Simulation summary

r2SCAN predicts that ilmenite-type ZnSiO3 (R-3) has a volume of 9.0 Å³/atom. When ZnSiO3 (C2/c) is measured, the volume is 11.05 Å³/atom (diffraction).
r2SCAN predicts that Li2RuO3 (C2/m) has a volume of 8.7 Å³/atom.
r2SCAN predicts that Sm3AlO6 (Cmc21) has a volume of 14.0 Å³/atom.
r²SCAN+rVV10 predicts that Sr2PBr (R-3m) has a volume of 31.3 Å³/atom.